Q: What does GGA-PBE give for Al₅W (space group P6₃22)?
A: The mean atomic volume is 15.5 Å³/atom.

Q: What does GGA-PBEsol give for HfO₆Sr₂Zr (space group Amm2) (at 2 GPa)?
A: The mean atomic volume is 13.8 Å³/atom.

Q: What does GGA-PBEsol give for InN (space group F-43m)?
A: The mean atomic volume is 15.5 Å³/atom.
As measured, InN (P63mc) has a volume of 15.39 Å³/atom (diffraction).

Q: What does r²SCAN give for FeB-type titanium monosilicide (+1% uniaxial strain along [010])?
A: The mean atomic volume is 14.8 Å³/atom.

Q: What does GGA-PBEsol give for HfSi₄Ti₃ (space group Pm)?
A: The mean atomic volume is 15.1 Å³/atom.

Task: estimate the optB88-vdW result for Si₃Sn (space group P4̄m2).
Answer: mean atomic volume 24.0 Å³/atom

Q: What does GGA-PBE give for InSr₂Te₅Y (space group Cmc2₁)?
A: The mean atomic volume is 34.9 Å³/atom.

Q: What does PET-OMAD-S (machine-learned potential) give for GaN₄Sc₃ (space group P6̄m2)?
A: The mean atomic volume is 12.6 Å³/atom.

Q: What does rSCAN give for hexagonal yttrium disilicide (+2% biaxial strain in the (0001) plane)?
A: The mean atomic volume is 19.5 Å³/atom.
Measurements on unstrained YSi2 (P6/mmm) find a volume of 17.71 Å³/atom (diffraction).

Q: What does GGA-PBE give for MoNi₂Pt₂Ti (space group C2/m) (-1% biaxial strain in the (001) plane)?
A: The mean atomic volume is 13.9 Å³/atom.

Task: estimate the SevenNet-l3i5 (machine-learned potential) result for spinel Cr₄CuFeS₈.
Answer: mean atomic volume 16.8 Å³/atom
Measurements on it find a volume of 17.36 Å³/atom (diffraction).

Q: What does GGA-PBE give for RuCoNiAl (space group F-43m)?
A: The mean atomic volume is 12.3 Å³/atom.

Q: What does GGA-PBEsol give for As₂CoMn₂Ni (space group R3m) (at 6 GPa)?
A: The mean atomic volume is 13.3 Å³/atom.

Task: estimate the RPBE result for GaAlSb2 (space group P-4m2).
Answer: mean atomic volume 30.9 Å³/atom

Q: What does PBE+D3(BJ) give for GdOBr (gadolinium oxybromide) (space group P4/nmm) (-2% biaxial strain in the (001) plane)?
A: The mean atomic volume is 20.0 Å³/atom.

Q: What does SevenNet-0+D3(BJ) (machine-learned potential) give for InGaP2 (space group Pmc21) (Pm order with 67% unlike pairs)?
A: The mean atomic volume is 22.6 Å³/atom.

Task: estimate the MACE-MPA-0 (machine-learned potential) result for Sr3CdIrO6 (space group R-3c) (+0.8% biaxial strain in the (0001) plane).
Answer: mean atomic volume 15.0 Å³/atom

Q: What does PET-OMat-S (machine-learned potential) give for AsBrCuMg (space group P4/mmm)?
A: The mean atomic volume is 20.1 Å³/atom.

Q: What does GGA-PBEsol give for SiSn (space group R3m)?
A: The mean atomic volume is 26.8 Å³/atom.

Task: estimate the GGA-PBEsol result for Ge₃Si (space group P3m1) (-0.75% biaxial strain in the (0001) plane).
Answer: mean atomic volume 21.9 Å³/atom

Task: estimate the GGA-PBEsol result for BrClLiNa (space group R3m).
Answer: mean atomic volume 20.9 Å³/atom

Q: What does GGA-PBEsol give for La₂ZnTiO₆ (lanthanum zinc titanate) (space group R3̄)?
A: The mean atomic volume is 12.1 Å³/atom.
As measured, La2ZnTiO6 (P21/c) has a volume of 12.33 Å³/atom (diffraction).

Task: estimate the PBE+D3 result for CdZn3S2Te2 (space group P-4m2).
Answer: mean atomic volume 25.0 Å³/atom

Task: estimate the SevenNet-l3i5+D3(BJ) (machine-learned potential) result for Se₅Te (space group C2).
Answer: mean atomic volume 26.4 Å³/atom

Q: What does GGA-PBEsol give for alpha-lithium aluminate (+0.5% biaxial strain in the (11-20) plane)?
A: The mean atomic volume is 8.2 Å³/atom.
In experiments on unstrained LiAlO2 (P41212), the volume is 10.43 Å³/atom (345 K, diffraction).

Task: estimate the GGA-PBEsol result for GeO₄Si (space group P2₁) (+1% uniaxial strain along [100]).
Answer: mean atomic volume 15.8 Å³/atom

Task: estimate the rigid-ion Morse (force field) result for Sn3GeO8 (space group Immm) (+0.5% biaxial strain in the (100) plane).
Answer: mean atomic volume 11.4 Å³/atom

Task: estimate the GGA-PBE result for Al₂GaSb₃ (space group I4̄m2) (+0.5% uniaxial strain along [001]).
Answer: mean atomic volume 30.5 Å³/atom

Q: What does DFT-LDA give for CoSi₂ (cobalt disilicide) (space group I4/mmm)?
A: The mean atomic volume is 11.5 Å³/atom.
In experiments on CoSi2 (Fm-3m), the volume is 12.87 Å³/atom (diffraction).

Task: estimate the GGA-PBE result for TlTe (thallium monotelluride) (space group I4/mcm) (+2% biaxial strain in the (100) plane).
Answer: mean atomic volume 35.0 Å³/atom
Experimentally, unstrained TlTe (I4/mcm) has a volume of 32.37 Å³/atom (diffraction).

Q: What does optB88-vdW give for CoIr₂RuSi₈ (space group P2/m) (at 2.5 GPa)?
A: The mean atomic volume is 14.8 Å³/atom.

Q: What does Stillinger-Weber (force field) give for Cd2Hg2ZnTe5 (space group R3m)?
A: The mean atomic volume is 32.6 Å³/atom.